Computed values

Q: What does r2SCAN give for GeSi3 (R3m) (-1% biaxial strain in the (0001) plane)?
A: The V/N is 20.4 A^3/atom.

Task: estimate the PBE result for C (R-3).
Answer: V/N 5.6 A^3/atom
Experiment gives C (Fd-3m) a volume of 5.67 Å³/atom (303 K, diffraction).

Q: What does PBE+D3(BJ) give for MgCd5Te6 (P3m1)?
A: The V/N is 34.4 A^3/atom.

Task: estimate the PBEsol result for PbZnTe<sub>2</sub> (I4/mcm).
Answer: V/N 26.8 A^3/atom

Task: estimate the PBE result for Pd<sub>2</sub>Ni<sub>2</sub>SiGe<sub>3</sub> (Pm).
Answer: V/N 14.8 A^3/atom

Q: What does PBE+D3(BJ) give for Cd<sub>2</sub>ZnCl<sub>6</sub> (C2/m) (ε<sub>biax</sub> = +1.6% in the (010) plane)?
A: The V/N is 24.4 A^3/atom.

Task: estimate the PBEsol result for SnTe<sub>2</sub> (Pa-3).
Answer: V/N 34.7 A^3/atom

Q: What does PBEsol give for Mo2GeSi3 (Amm2) (+1.6% uniaxial strain along [100])?
A: The V/N is 13.9 A^3/atom.

Task: estimate the PBE result for ordered NiSi<sub>0.25</sub>Ge<sub>0.75</sub> (Pm) (uniaxially strained by +0.5% along [100]).
Answer: V/N 13.4 A^3/atom

Task: estimate the PET-OMat-S (machine-learned potential) result for Ti<sub>4</sub>CN<sub>3</sub> (Pm-3m) (uniaxially strained by -1% along [110]).
Answer: V/N 9.7 A^3/atom

Q: What does LDA give for TiMoSTe<sub>3</sub> (P3m1) (uniaxially strained by -1.5% along [0001])?
A: The V/N is 23.1 A^3/atom.

Task: estimate the PET-MAD-S 1.6 (machine-learned potential) result for K<sub>2</sub>HgAs (P6<sub>3</sub>/mmc) (ε<sub>biax</sub> = -1% in the (10-10) plane).
Answer: V/N 31.2 A^3/atom

Task: estimate the PBEsol result for Zn<sub>3</sub>Mn (Pm-3m) (remark: not the ground state).
Answer: V/N 13.0 A^3/atom
When it is measured, the volume is 14.38 Å³/atom (diffraction).

Q: What does PBE give for Zr (Fm-3m)?
A: The V/N is 23.2 A^3/atom.
Experiment gives Zr (Im-3m) a volume of 23.72 Å³/atom (diffraction).

Q: What does rev-vdW-DF2 give for W<sub>2</sub>Mo<sub>2</sub>STe<sub>7</sub> (Pm) (uniaxially strained by -2% along [100])?
A: The V/N is 24.3 A^3/atom.

Task: estimate the r2SCAN result for GdAu<sub>3</sub>Al<sub>7</sub> (R-3c).
Answer: V/N 17.9 A^3/atom
Experimentally, it has a volume of 17.76 Å³/atom (diffraction).

Task: estimate the r²SCAN+rVV10 result for BAs (P6<sub>3</sub>/mmc) (ε<sub>biax</sub> = -1% in the (0001) plane).
Answer: V/N 18.1 A^3/atom
Experiment gives unstrained BAs (F-43m) a volume of 13.63 Å³/atom (diffraction).

Task: estimate the PBEsol result for Fe<sub>3</sub>Co<sub>3</sub>Ni<sub>2</sub> (Pmmm) (at 4 GPa).
Answer: V/N 10.5 A^3/atom

Task: estimate the PET-OMat-S (machine-learned potential) result for FeCoPtNi5 (P4/mmm).
Answer: V/N 11.6 A^3/atom

Q: What does LDA give for 2H-AgCoO2 (P63/mmc)?
A: The V/N is 10.5 A^3/atom.

Q: What does PBEsol give for Ba<sub>2</sub>CoB<sub>6</sub>O<sub>12</sub> (R-3)?
A: The V/N is 11.2 A^3/atom.
Experiment gives it a volume of 11.51 Å³/atom (diffraction).

Q: What does PBE+U give for CrMn<sub>3</sub>O<sub>8</sub> (P6<sub>3</sub>mc)?
A: The V/N is 10.7 A^3/atom.

Q: What does PET-MAD-S 1.6 (machine-learned potential) give for Li<sub>2</sub>Si<sub>2</sub>O<sub>5</sub> (Ccc2) (ε<sub>biax</sub> = +2% in the (001) plane)?
A: The V/N is 11.6 A^3/atom.
As measured, unstrained Li2Si2O5 (Ccc2) has a volume of 11.23 Å³/atom (293 K, diffraction).

Q: What does MACE-MPA-0 (machine-learned potential) give for Nb?
A: The V/N is 18.2 A^3/atom.
Measurements on it find a volume of 18.07 Å³/atom (diffraction).

Q: What does PET-OMAD-S (machine-learned potential) give for Zr<sub>2</sub>PtNi (Amm2) (ε<sub>biax</sub> = -1.5% in the (001) plane)?
A: The V/N is 17.3 A^3/atom.

Q: What does PBEsol give for WTi<sub>3</sub> (P2/m)?
A: The V/N is 16.1 A^3/atom.

Q: What does CHGNet 0.3.0 (machine-learned potential) give for CrN (I4/mmm)?
A: The V/N is 9.0 A^3/atom.
Experiment gives CrN (Fm-3m) a volume of 8.92 Å³/atom (diffraction).

Q: What does PBE+D3(BJ) give for ordered Sn<sub>0.75</sub>Si<sub>0.25</sub>Se<sub>2</sub> (P-3m1) (ε<sub>biax</sub> = -1.5% in the (0001) plane)?
A: The V/N is 23.9 A^3/atom.

Q: What does PBEsol give for Ti2ZrVSi4 (Pmmm)?
A: The V/N is 14.6 A^3/atom.

Task: estimate the r2SCAN result for YSc<sub>2</sub>AlN<sub>4</sub> (P4/mmm).
Answer: V/N 11.7 A^3/atom

Task: estimate the PBE result for MgAl (R-3m) (+0.5% uniaxial strain along [1-100]).
Answer: V/N 19.8 A^3/atom

Task: estimate the PET-OMat-S (machine-learned potential) result for ordered CeTe<sub>0.5</sub>S<sub>0.5</sub> (P4/mmm) (ε<sub>biax</sub> = -0.5% in the (100) plane).
Answer: V/N 28.2 A^3/atom